Computed values

1. MgSn4N5 [Immm]: r2SCAN Debye temperature ΘD from the average sound velocity 426.2 K
2. tetragonal PtU2C2 [I4/mmm, #139]: HSE06 theoretical band gap 0.00 eV; vs experiment: band gap = 0 eV (a metal, no gap)
3. CrGeF4 [C2/c], at 3 GPa: r2SCAN+rVV10 V/N 13.0 Å³/atom
4. TiRu4Al3 [Cmcm]: MACE-MPA-0 (machine-learned potential) heat of formation -0.71 eV/atom
5. BaSrMgS2I2 [Cmcm]: HSE06 density 4.360 g cm⁻³, average nearest-neighbor distance 2.870 Å, unit cell dimension a 7.006 Å, lattice parameter b 17.59 Å, c 7.012 Å
6. tetragonal ordered Sn0.5Ge0.5As [I-42d, #122]: PET-OMat-S (machine-learned potential) (remark: doubtful: it relaxed to a cell whose proportions differ from the given one's by over 8%; without LO-TO splitting) highest Γ-point phonon frequency 235 cm^-1
7. tetragonal carbon bisulfide [P4_2/mnm, #136], at 6 GPa: HISS theoretical band gap 2.86 eV
8. L10 MnRh [P4/mmm, #123]: PBEsol near-Fermi-level density of states (DOS, window half-width ≈ 0.4 eV) 1.158 states/eV per atom, shear modulus (VRH average) 136.9 GPa, VRH-averaged elastic modulus E 332.7 GPa, maximum site-projected spin moment 2.499 Bohr magnetons, Poisson's ratio from the Hill-averaged bulk and shear moduli 0.216, longitudinal sound velocity vl (polycrystalline) 6.021 km/s; vs experiment: ordered moment = 2.3 μB (tetragonal CuAu (L1_0) type, for Mn, 77 K, neutron diffraction)
9. MoSSe, 2D sheet: optB88-vdW (remark: doubtful) conduction band minimum below the vacuum level 4.75 eV
10. C6H8O5 [P2/c], at 3 GPa: MACE-MPA-0+D3(BJ) (machine-learned potential) V/N 7.9 Å³/atom; vs experiment: C6H8O5 (P2/c) at ambient pressure: volume = 8.54 Å³/atom (203 K, diffraction)
11. RbCr5S8 [C2/m], +1% biaxial strain in the (001) plane: HSE06 magnetic moment per atom 1.07 μB/atom
12. TiCr2NbO8 [C222], at 6 GPa: HSE06 magnetic moment per atom 0.42 μB/atom
13. SrV2O5 [Pmmn]: LDA magnetic moment per atom 0.00 μB/atom
14. trigonal Pt2VS6 [P-3m1, #164]: r2SCAN+D3(BJ) near-Fermi-level density of states (DOS, window half-width ≈ 0.2 eV) 0.266 states/eV per atom, degree of spin polarisation around EF 71.39 %, maximum site-projected spin moment 1.381 Bohr magnetons
15. tetragonal SnGaNi2Fe4 [P-4m2, #115]: PBEsol magnetic moment per atom 1.22 μB/atom
16. tetragonal ordered Nb0.75Ta0.25Ti [P4/mmm, #123], at the lattice parameters of Nb3TaMo4: PBEsol incompressibility 164 GPa
17. Fe3Co4Ge2 [P-3m1]: PBEsol unit cell dimension a 3.972 Å, c 7.376 Å, density 9.038 g cm⁻³, average nearest-neighbor distance 2.425 Å
18. rock-salt cadmium(II) telluride, (111) in-plane biaxial strain of +0.75%: r2SCAN V/N 28.4 Å³/atom; vs experiment: unstrained CdTe (F-43m): volume = 34.01 Å³/atom (diffraction)
19. monoclinic Ni5Ti [C2/m, #12]: GAM near-Fermi-level density of states (DOS, window half-width ≈ 0.2 eV) 1.055 states/eV per atom
20. triclinic Cd2ZnMg3S4Se2 [P1, #1]: GW (G0W0 from r2SCAN) theoretical Eg^dir 3.680 eV
21. Ga3Al2As2Sb3 [I-4m2]: revPBE0 theoretical Eg^dir 1.573 eV
22. orthorhombic tantalum monoarsenide [Cmcm, #63]: LDA near-Fermi-level density of states (DOS, window half-width ≈ 0.4 eV) 0.487 states/eV per atom
23. LaZn2GaAl [Imm2], -0.5% biaxial strain in the (001) plane: PBEsol V/N 19.1 Å³/atom
24. tetragonal Ga2PdCo2IrMn2 [P-4m2, #115], (001) in-plane biaxial strain of +1.2%: PBEsol magnetic moment per atom 1.13 μB/atom